Calculated properties

r2SCAN gives D03-ordered Fe3Al a maximum local magnetic moment of 2.64 Bohr magnetons, a magnetization of 1.788 T, a magnitude of the spin polarization at the Fermi level of 71 % and an energy advantage of parallel spin alignment over the best alternative arrangement of 121 meV per magnetic atom. When it is measured, the ordered moment is 1.46 μB (for Fe, Fe II site, average) and the saturation magnetisation is 1.4 T.
r2SCAN gives KOs2O6 [P-1] a maximum local magnetic moment of 0.40 Bohr magnetons, a magnetization of 0.00 T, a magnitude of the spin polarization at the Fermi level of 0.00 % and an energy advantage of parallel spin alignment over the best alternative arrangement of -7 meV per magnetic atom.
r2SCAN gives Ni3FeSe4 [P-43m] a maximum local magnetic moment of 2.70 Bohr magnetons, a magnetization of 0.008 T, a magnitude of the spin polarization at the Fermi level of 75 % and an energy advantage of parallel spin alignment over the best alternative arrangement of 10 meV per magnetic atom.
r2SCAN gives Fe2MnSi [Fm-3m] a maximum local magnetic moment of 2.76 Bohr magnetons, a magnetization of 0.00 T, a magnitude of the spin polarization at the Fermi level of 0.00 % and an energy advantage of parallel spin alignment over the best alternative arrangement of -50 meV per magnetic atom. Measurements on it find a saturation moment per atom of 0.625 μB (isothermal magnetization at 100 K).
r2SCAN gives MnNi2 [Immm] a maximum local magnetic moment of 3.50 Bohr magnetons, a magnetization of 0.00 T, a magnitude of the spin polarization at the Fermi level of 0.00 % and an energy advantage of parallel spin alignment over the best alternative arrangement of -17 meV per magnetic atom.
r2SCAN+rVV10 gives Cu2Mg3(AsO4)3 [C2/c] (remark: the magnetic order is undecided) a maximum local magnetic moment of 0.68 Bohr magnetons, a magnetization of 0.00 T and an energy advantage of parallel spin alignment over the best alternative arrangement of -1 meV per magnetic atom.
r2SCAN gives Zr4MnCu [P4/mmm] a maximum local magnetic moment of 3.80 Bohr magnetons, a magnetization of 0.34 T, a magnitude of the spin polarization at the Fermi level of 41 % and an energy advantage of parallel spin alignment over the best alternative arrangement of 10 meV per magnetic atom.
r2SCAN gives TiW4 [C2/m] (remark: the magnetic order is undecided) a maximum local magnetic moment of 0.20 Bohr magnetons, a magnetization of 0.00 T, a magnitude of the spin polarization at the Fermi level of 0.00 % and an energy advantage of parallel spin alignment over the best alternative arrangement of -3 meV per magnetic atom.
r2SCAN gives NaUN2 [R-3m] a maximum local magnetic moment of 0.94 Bohr magnetons, a magnetization of 0.00 T and an energy advantage of parallel spin alignment over the best alternative arrangement of -10 meV per magnetic atom.
r2SCAN predicts that ZrFe6Ga6 [Immm] has a maximum local magnetic moment of 2.56 Bohr magnetons, a magnetization of 0.897 T, a magnitude of the spin polarization at the Fermi level of 42 % and an energy advantage of parallel spin alignment over the best alternative arrangement of 25 meV per magnetic atom.
r2SCAN gives TiNi6Cu [P4/mmm] a maximum local magnetic moment of 0.40 Bohr magnetons, a magnetization of 0.25 T, a magnitude of the spin polarization at the Fermi level of 61 % and an energy advantage of parallel spin alignment over the best alternative arrangement of 22 meV per magnetic atom.
r2SCAN+rVV10 predicts that VTe5 [Cmcm] has a maximum local magnetic moment of 1.61 Bohr magnetons, a magnetization of 0.00 T, a magnitude of the spin polarization at the Fermi level of 0.00 % and an energy advantage of parallel spin alignment over the best alternative arrangement of -10 meV per magnetic atom.
r2SCAN predicts that V3GaC [Pnma] has a maximum local magnetic moment of 0.89 Bohr magnetons, a magnetization of 0.00 T, a magnitude of the spin polarization at the Fermi level of 0.00 % and an energy advantage of parallel spin alignment over the best alternative arrangement of -10 meV per magnetic atom.
r2SCAN+rVV10 predicts that Pa2VS6 [C2/m] has a maximum local magnetic moment of 2.05 Bohr magnetons, a magnetization of 0.00 T and an energy advantage of parallel spin alignment over the best alternative arrangement of -32 meV per magnetic atom.
r2SCAN gives FeGa4 [Im-3m] a maximum local magnetic moment of 1.91 Bohr magnetons, a magnetization of 0.254 T, a magnitude of the spin polarization at the Fermi level of 66 % and an energy advantage of parallel spin alignment over the best alternative arrangement of 216 meV per magnetic atom.
r2SCAN predicts that Ti6InSb [Amm2] has a maximum local magnetic moment of 0.94 Bohr magnetons, a magnetization of 0.00 T, a magnitude of the spin polarization at the Fermi level of 0.00 % and an energy advantage of parallel spin alignment over the best alternative arrangement of -35 meV per magnetic atom.
r2SCAN gives Ti2NbO6 [P4_2/mnm] a maximum local magnetic moment of 0.27 Bohr magnetons, a magnetization of 0.12 T, a magnitude of the spin polarization at the Fermi level of 90 % and an energy advantage of parallel spin alignment over the best alternative arrangement of 12 meV per magnetic atom.
r2SCAN gives orthorhombic MnNiGe [Pnma] a maximum local magnetic moment of 3.53 Bohr magnetons, a magnetization of 0.98 T, a magnitude of the spin polarization at the Fermi level of 3 % and an energy advantage of parallel spin alignment over the best alternative arrangement of 5.5 meV per magnetic atom.
r2SCAN predicts that Y3CrC3 [Cmcm] has a maximum local magnetic moment of 0.07 Bohr magnetons, a magnetization of 0.06 T and a magnitude of the spin polarization at the Fermi level of 21 %.
r2SCAN gives Pd3Pt4Al [I4/mmm] (remark: the magnetic order is undecided) a maximum local magnetic moment of 0.11 Bohr magnetons, a magnetization of 0.05 T, a magnitude of the spin polarization at the Fermi level of 7 % and an energy advantage of parallel spin alignment over the best alternative arrangement of 0.0 meV per magnetic atom.
r2SCAN predicts that Mn3N [P6322] has a maximum local magnetic moment of 3.14 Bohr magnetons, a magnetization of 0.00 T, a magnitude of the spin polarization at the Fermi level of 0.00 % and an energy advantage of parallel spin alignment over the best alternative arrangement of -102 meV per magnetic atom.
r2SCAN predicts that Pd7Au3 [C2/m] (remark: the magnetic order is undecided) has a maximum local magnetic moment of 0.21 Bohr magnetons, a magnetization of 0.09 T, a magnitude of the spin polarization at the Fermi level of 30 % and an energy advantage of parallel spin alignment over the best alternative arrangement of 1 meV per magnetic atom.
r2SCAN gives Mg2CrIr5B2 [P4/mbm] a maximum local magnetic moment of 2.47 Bohr magnetons, a magnetization of 0.00 T, a magnitude of the spin polarization at the Fermi level of 0.00 % and an energy advantage of parallel spin alignment over the best alternative arrangement of -86 meV per magnetic atom.
r2SCAN predicts that UNiAs2 [P4/nmm] has a maximum local magnetic moment of 2.18 Bohr magnetons, a magnetization of 0.00 T, a magnitude of the spin polarization at the Fermi level of 0.00 % and an energy advantage of parallel spin alignment over the best alternative arrangement of -12 meV per magnetic atom.